DFT results

rSCAN predicts that AgCuPdSn (space group F-43m) has a DOS near EF (about ±0.2 eV) of 0.303 states/eV per atom and an avg. Fermi velocity vF of 11.09 10⁵ m/s.
PBEsol predicts that CoNbO4 (space group Cmmm) (at 15 gigapascals) has a DOS near EF (about ±0.2 eV) of 0.338 states/eV per atom.
PBE gives ordered Mg0.8Zn0.2O (space group R-3m) (+3% equibiaxial strain in (10-10), other strain components zero) a harmonic mean of the directional hole effective masses of 1.153 m_e, a strain-induced change in total energy of 19.28 meV/atom and a mean biaxial stress (tension positive) of 9.880 GPa.
WC gives ScInZr2N4 (space group Cmmm) a calculated bandgap energy of 0.0 eV.
r2SCAN+rVV10 predicts that CoPt3GeSi3 (space group Pm) (under biaxial strain of -1% in the (010) plane) has a cell volume per atom of 14 A^3/atom.
PBE gives TiSi (titanium monosilicide) (space group Fm-3m) a DOS near EF (about ±0.2 eV) of 0.302 states/eV per atom and an avg. Fermi velocity vF of 3.425 10⁵ m/s.
r2SCAN gives NbMo (space group Cmmm) (at 4 gigapascals) a DOS near EF (about ±0.2 eV) of 0.597 states/eV per atom and an avg. Fermi velocity vF of 7.879 10⁵ m/s.
PBEsol gives RuO2 (ruthenium oxide) (space group P42/mnm) (under biaxial strain of -3.6% in the (001) plane) an out-of-plane strain ε⊥ for the (001) orientation of 2.619 %.
PBE predicts that TiTaO4 (space group Cmmm) (-2% axial strain in the [010] direction) has a magnetization M of 0.1 μB/atom.
PBEsol gives LaScFe2O6 (space group R32) a DOS near EF (about ±0.2 eV) of 0.501 states/eV per atom, a DOS spin polarization near EF of -71.19 % and a largest single-site spin moment (m_max) of 2.546 μ_B.
TASK gives ordered W0.5Mo0.5SSe (space group P3m1) (under biaxial strain of -1.2% in the (0001) plane) a calculated bandgap energy of 0.9 eV. In experiments on W0.5Mo0.5SSe (alloy, P63/mmc), the optical gap is 1.74 eV (nanostructure, UV-Vis absorbance).
GFN1-xTB (tight binding) gives ε-cobalt monosilicide (+3% [001]/[110] shear strain) (remark: without LO-TO splitting) a top zone-centre optical mode of 419 cm-1. As measured, unstrained CoSi (P213) has a highest zone-centre phonon of 420 cm⁻¹ (single crystal, infrared reflectivity).
r2SCAN+D3(BJ) gives 1T-titanium ditelluride (under biaxial strain of -0.8% in the (0001) plane) a DOS near EF (about ±0.2 eV) of 0.421 states/eV per atom, an avg. Fermi velocity vF of 4.171 10⁵ m/s, a strain-induced change in total energy of 1.100 meV/atom and a mean biaxial stress (tension positive) of -0.733 GPa.
r2SCAN gives Co3NiSi8 (space group Cmmm) (+2% axial strain in the [010] direction) a cell volume per atom of 13 A^3/atom.
PBEsol predicts that Y2SSe2 (space group P-6m2) has a harmonic mean of the directional hole effective masses of 0.279 m_e.
PBEsol predicts that B11 TiAg (space group P4/nmm) has a DOS near EF (about ±0.2 eV) of 0.487 states/eV per atom and an avg. Fermi velocity vF of 3.666 10⁵ m/s.
r2SCAN gives IrPt3Si4 (space group Pm) a DOS near EF (about ±0.2 eV) of 0.226 states/eV per atom.
HSE06 gives a 2D slab of TiMo3Se4Te4 (remark: doubtful: this k-mesh is coarse for a metal) a WF of 5.6 eV.
PBE gives AgCu5Sb2 (space group Amm2) (under biaxial strain of -1% in the (001) plane) a calculated bandgap energy of 0.0 eV.
LDA gives ringwoodite (magnesium orthosilicate) (-2.4% axial strain in the [110] direction) a harmonic mean of the directional hole effective masses of 1.868 m_e, a strain-induced change in total energy of 5.369 meV/atom and a uniaxial stress (tension positive) of -7.917 GPa.
LDA predicts that ordered Mg0.5Zn0.5O (space group P-4m2) (under biaxial strain of -1% in the (001) plane) has an out-of-plane strain ε⊥ for the (001) orientation of 1.606 %.
rev-vdW-DF2+U predicts that SrAl2SnO6 (space group R32) has a me* of 0.27 m_e.
r2SCAN gives LiAg2MnO3 (space group P42/mnm) a calculated lowest unoccupied minus highest occupied band energy on the Brillouin-zone sampling grid (can exceed the band gap, 0 if smaller than 0.1 eV) of 0.45 eV.
r2SCAN predicts that La3Pt3Sb4 (space group I-43d) (lattice fixed to that of La3Pt3Bi4) has a mean nearest-neighbour distance of 2.921 Å and an avg. NN distance at the Sb site (3 neighbors) of 2.831 Å.
PBEsol predicts that Cd2MnSeTe2 (space group Imm2) has a largest single-site spin moment (m_max) of 4.245 μ_B.
PET-MAD-S 1.6 (machine-learned potential) predicts that Pb3SSe2 (space group Immm) has a GH of 23.67 GPa, an E_Hill of 61.36 GPa, an isotropic Poisson ratio (VRH) of 0.296, an aggregate compressional wave velocity VP of 3.228 km s⁻¹, an isotropic aggregate VS of 1.737 km s⁻¹ and a θD from the mean sound velocity of 188.7 K.
MACE-MPA-0 (machine-learned potential) predicts that FePtNi6 (space group P4/mmm) (+2% uniaxial strain along [100]) has a cell volume per atom of 12 A^3/atom.
r2SCAN+rVV10 gives PtS2 (platinum(IV) sulfide) (space group P-3m1) (+3% axial strain in the [1-100] direction) (remark: doubtful: it relaxed to a cell whose proportions differ from the given one's by over 8%) a cell volume per atom of 19 A^3/atom. In the lab, unstrained PtS2 (P-3m1) shows a volume of 18.26 Å³/atom (diffraction).
PET-OMat-S (machine-learned potential) predicts that 27R-silicon carbide (-1.6% axial strain in the [1-100] direction) has a cell volume per atom of 10 A^3/atom. Measurements on unstrained SiC (27-layer polytype, R3m) find a volume of 10.34 Å³/atom (diffraction).
PBE0@PBE gives MgSnZn2O4 (space group P-42m) a calculated bandgap energy of 2.1 eV.
r2SCAN+rVV10 gives ScB2N3 (space group C2/m) (lattice fixed to that of AlB2N3) (remark: doubtful: the cells may differ in a second way, such as a distortion that only some of them made, so their differences needn't come from the stated change) a calculated bandgap energy of 1.7 eV.
PBE gives ordered W0.75Mo0.25Te2 (space group Pmm2) (under biaxial strain of +1.5% in the (010) plane) a harmonic mean of the directional hole effective masses of 1.142 m_e.